Simulation summary

Within DFT-LDA, Al4AsN3 (space group P-43m) is found to have an atomic volume of 12.7 Å³ per atom.

Within PET-OMat-S (machine-learned potential), NaCl-type ZrB (space group Fm-3m) (on the lattice of ZrC) is found to have a VRH shear modulus G of 75.06 GPa, a VRH Young's modulus of 203.3 GPa, an elastic modulus C11 of 504.1 GPa, an elastic modulus C12 of 96.36 GPa, an elastic modulus C44 of 32.56 GPa and a polycrystalline Poisson's ratio ν (Hill average) of 0.354.

Within DFT (PBE), high quartz (silicon(IV) oxide) (-0.75% biaxial strain in the (10-10) plane) is found to have an atomic volume of 13.9 Å³ per atom. When unstrained SiO2 (P6222) is measured, the volume is 13.23 Å³/atom (diffraction).

RbPbI2Br (space group P4/mmm) (at 1 GPa) was studied in PBE+D3, where its average electron effective mass equals 0.12 m_0.

A nanosheet of niobium(IV) selenide was studied in rSCAN, where its work function φ equals 5.70 eV.

NiAs-type CuSn (space group P63/mmc) was studied in DFT (PBEsol), where its ρ_calc equals 8.264 g/cm^3, its average nearest-neighbor distance ⟨dNN⟩ equals 2.590 angstrom, its lattice parameter a equals 4.115 angstrom, its length of lattice vector c equals 4.994 angstrom and its average Cu-site bond length (8 nearest neighbors) equals 2.637 angstrom. Experiment gives it a = 4.198, c = 5.096 Å (NiAs type).

Within DFT (PBE), vacancy-ordered double perovskite dipotassium hexabromoplatinate (space group Fm-3m) is found to have a lowest zone-centre optic mode frequency (negative when imaginary) of -25.85 cm⁻¹.

MgZnCl4 (space group C2/m) was studied in PBEsol+D3, where its average electron effective mass equals 0.41 m_0.

Within AM05, AlGa5P6 (space group Cm) (+2% biaxial strain in the (100) plane) is found to have a theoretical direct band gap of 1.435 eV.

zinc tin nitride (space group P3m1) was studied in PET-OMat-S (machine-learned potential), where its E_form equals 0.08 eV/atom.

Within DFT (PBEsol), Ag2SiTe3 (space group Cc) (remark: doubtful: the gap is so narrow that the bands may be inverted) is found to have an average electron effective mass of 0.05 m_0.

Within DFT (PBE), Hf2Zr5N7 (space group C2/m) (C2/m order with 38% unlike pairs) is found to have an atomic volume of 12.1 Å³ per atom.